Computed values

According to GGA-PBEsol, Nb3MnC [Cmcm] has a K0 of 239 GPa. At the r²SCAN+U level, Li2Zn6FeAlO8(CO3)2 [Pc] shows a K0 of 110 GPa. At the r²SCAN level, VFeSi [Pnma] shows a K0 of 172 GPa. According to r²SCAN, Th2SnO2 [I4/mmm] has a K0 of 112 GPa. At the r²SCAN level, Ca2FeN3 [C2/c] shows a K0 of 102 GPa. At the r²SCAN+U level, Ni3Fe8TeO18 [P3] shows a K0 of 202 GPa. According to r²SCAN+U, NiMn2Sb2O10 [P4_2/mnm] has a K0 of 219 GPa. At the r²SCAN level, Hf6CrMn3Ga2N2 [R-3m] shows a K0 of 141 GPa. As measured, Ge3N4 (γ, spinel, Fd-3m) has a bulk modulus of 295 GPa (equation of state). At the r²SCAN level, Ge3N4 (germanium nitride) [I-42m] shows a K0 of 161 GPa. At the r²SCAN+rVV10 level, Pt3CuSnGe3 [Pm] shows a K0 of 124 GPa. According to GGA-PBEsol, HfFeCoH3 [C2] has a K0 of 174 GPa. According to r²SCAN, KTlBiF6 [Pmmm] has a K0 of 65 GPa. At the r²SCAN level, Lu3GaC [Pm-3m] shows a K0 of 95 GPa. At the r²SCAN level, GeRuO4 [P2_1/c] shows a K0 of 256 GPa. When CaC2 (CaC2-I, tetragonal, I4/mmm) is measured, the bulk modulus is 62 GPa (powder, in situ high-pressure XRD). According to r²SCAN+rVV10, calcium carbide-II has a K0 of 58 GPa. According to r²SCAN, KBaAuTe [P4/nmm] has a K0 of 22 GPa. According to r²SCAN, BiRuO4 [C2/c] has a K0 of 104 GPa. At the r²SCAN level, Zr4Ta2Mn7 [R-3m] shows a K0 of 98 GPa. According to r²SCAN+U, monoclinic lutetium nickelate has a K0 of 201 GPa. According to r²SCAN, Fe3Co2Rh3 [Cmmm] has a K0 of 204 GPa. According to r²SCAN+U, CrNbF6 [I4/mmm] has a K0 of 66 GPa. At the r²SCAN level, Fe4Rh3Ir9 [P4/mmm] shows a K0 of 293 GPa. Experiment gives Mn2In2O7 (Fd-3m) a bulk modulus of 240 GPa (powder, high-pressure X-ray diffraction). At the r²SCAN+U level, Mn2In2O7 [Fd-3m] shows a K0 of 219 GPa. According to r²SCAN, V3Ni2Si [Fd-3m] (no spin) has a K0 of 206 GPa. At the r²SCAN level, GdBiO3 [R-3] shows a K0 of 75 GPa. According to r²SCAN+U, Cs4BiCu6SbF22 [Cm] has a K0 of 36 GPa. According to r²SCAN+U+rVV10, CuMoO3 [R-3m] has a K0 of 28 GPa. According to r²SCAN+U, Na2CrMoO4 [P2/m] has a K0 of 122 GPa. According to r²SCAN, Cs2LiYF6 [Fm-3m] has a K0 of 39 GPa. At the r²SCAN+U level, MgV2O3 [P-3m1] shows a K0 of 177 GPa. At the r²SCAN level, TiVCrSb3 [P-6c2] shows a K0 of 83 GPa. According to r²SCAN+U, Cu6SnO8 [Fm-3m] has a K0 of 149 GPa.